* Ba2YO4 (I4/mmm): AM05 heat of formation -2.9 eV atom⁻¹
* monoclinic Ca2MgN2 (C2/m, no. 12): WC theoretical direct gap E_g,dir 0.412 eV
* cinnabar HgTe, +2% biaxial strain in the (11-20) plane, other dimensions held: optB88-vdW elastic strain energy 4.256 meV/atom, average in-plane stress (tensile positive) 0.992 GPa
* tetragonal ordered Cd0.75Hg0.25Se (I-42m, no. 121): r2SCAN (remark: without LO-TO splitting) highest Γ-point phonon frequency 188 cm-1
* trigonal Ti2SSeTe2 (P3m1, no. 156), -3.6% biaxial strain in the (0001) plane: vdW-DF-C09 lowest zone-centre optic mode frequency (negative when imaginary) 25.18 cm-1
* orthorhombic RuP4 (C2221, no. 20): r2SCAN (remark: without LO-TO splitting) highest Γ-point phonon frequency 527 cm-1
* tetragonal Fe6ZnGe (P4/mmm, no. 123), +0.8% biaxial strain in the (001) plane: PBEsol total magnetic moment per atom 1.7 μB/atom
* rhombohedral ordered GaP0.8Sb0.2 (R3m, no. 160), at 4.5 GPa: SG4 lowest zone-centre optic mode frequency (negative when imaginary) 33.89 cm-1
* rhombohedral RbIrS2 (R3m, no. 160): r2SCAN lowest zone-centre optic mode frequency (negative when imaginary) 78.14 cm-1, orientationally averaged electronic relative permittivity ε_r,∞ 7.748, direction-averaged n(0) 2.784
* tetragonal Mn2PtGe (P4/mmm, no. 123), -3.6% uniaxial strain along [100]: PBEsol theoretical VBM–CBM gap 0.0 eV
* triclinic KCdSbBrCl5 (P1, no. 1): r2SCAN (remark: doubtful) CBM effective mass 1.15 m₀
* cubic Mn3Rh (Pm-3m, no. 221): r2SCAN (remark: doubtful: a missing or small moment may come from starting with too little spin, or none) average volume per atom 11 Å³ per atom
* trigonal ZrSn2S4Se2 (P3m1, no. 156), -1.5% uniaxial strain along [11-20]: r2SCAN+D3(BJ) elastic strain energy 2.073 meV/atom, applied uniaxial stress (σ > 0 for tension) -1.879 GPa
* Al7PAs4Sb2 (R3m): r2SCAN (remark: doubtful) phonon thermal conductivity along the c-axis at 300 K 21.08 W/mK
* tetragonal Sr4PbTeSe4 (I4/m, no. 87): SevenNet-l3i5 (machine-learned potential) elastic stiffness coefficient c44 12.99 GPa, highest Gamma-point phonon wavenumber of the calculated cell 135.0 cm-1, formation energy referenced to the I4/m phases of Sr4PbSe5 and Sr4PbTe5 7.673 meV/atom, Poisson's ratio (Voigt–Reuss–Hill average) 0.282, aggregate compressional wave velocity V_P 3.474 km s⁻¹, polycrystalline transverse sound velocity 1.915 km s⁻¹
* cubic ZnHfPtPd (F-43m, no. 216), on the lattice of MgHfPtPd: r2SCAN density of states N(E) averaged over approximately E_F ± 0.2 eV 0.487 states/eV per atom, avg. Fermi velocity v_F 6.237 10⁵ m/s, directionally averaged bare plasma frequency 5.617 eV, orientationally averaged ρλ figure of merit 10.27 10⁻¹⁶ Ω m²
* tetragonal FeCo2Sb (I4/mmm, no. 139): SevenNet-l3i5 (machine-learned potential) elastic stiffness coefficient c44 50.57 GPa, Poisson's ratio (Voigt–Reuss–Hill average) 0.407, aggregate compressional wave velocity V_P 4.700 km s⁻¹, polycrystalline transverse sound velocity 1.858 km s⁻¹, elastic-constant Debye temperature T_D 264.4 K
* cubic LiRhAl2 (Fm-3m, no. 225): r2SCAN+rVV10 average volume per atom 13 Å³ per atom [measured: volume 13.35 Å³/atom (diffraction)]
* CdSe (P3121): PBEsol average volume per atom 25 Å³ per atom [measured: CdSe (P63mc): volume 28.05 Å³/atom (diffraction)]
* triclinic Al6AsP3Sb2 (P1, no. 1): PET-MAD-S 1.6+D3(BJ) (machine-learned potential) elastic-constant Debye temperature T_D 387.2 K
* orthorhombic ordered Sn0.5Ge0.2Si0.3 (Imm2, no. 44): HSE06 average volume per atom 28 Å³ per atom
* Mn3Cu (Pm-3m): optB86b-vdW total magnetic moment per atom 0.4 μB/atom
* trigonal CaMg2P2 (P-3m1, no. 164): r2SCAN average volume per atom 22 Å³ per atom
* SrAg2Te2 (I4/mmm): PET-OMAD-S+D3(BJ) (machine-learned potential) elastic stiffness coefficient c44 22.05 GPa, Poisson's ratio (Voigt–Reuss–Hill average) 0.311, aggregate compressional wave velocity V_P 3.619 km s⁻¹, polycrystalline transverse sound velocity 1.893 km s⁻¹, elastic-constant Debye temperature T_D 215.5 K